Simulation summary

* trigonal AlCu$_{2}$InO$_{4}$ (space group P$\bar{3}$m1), (11$\bar{2}$0) surface plane, 6.2 Å slab: DFT-r2SCAN theoretical band gap 0.7 eV
* rhombohedral AlAs$_{2}$Sc (space group R$\bar{3}$m), (11$\bar{2}$0) surface plane, 5.7 Å slab: DFT-PBEsol theoretical band gap 0.0 eV
* trigonal CuI (space group P3m1), freestanding sheet, layer count 2: DFT-r2SCAN theoretical band gap 2.3 eV [measured: bulk CuI (zincblende, F-43m): band gap = 3.1 eV]
* GeS (space group R3m), sheet, 3 layers: PBE0@PBE theoretical band gap 2.0 eV [measured: GeS (Pnma): band gap = 1.6 eV (nanostructure, 60 layers, absorption edge)]
* rhombohedral GeSb$_{2}$Se$_{2}$Te$_{2}$ (space group R3m), freestanding sheet, 1L: rev-vdW-DF2 theoretical band gap 0.2 eV
* monoclinic In$_{2}$STe (space group Cm): PBE+D3(BJ) theoretical band gap 0.1 eV
* rhombohedral Mg$_{2}$O$_{6}$SiSn (space group R3): DFT (LDA) theoretical band gap 3.5 eV
* monoclinic GaInSe$_{2}$ (space group Cm), freestanding sheet, layer count 4: r2SCAN+D3(BJ) theoretical band gap 1.4 eV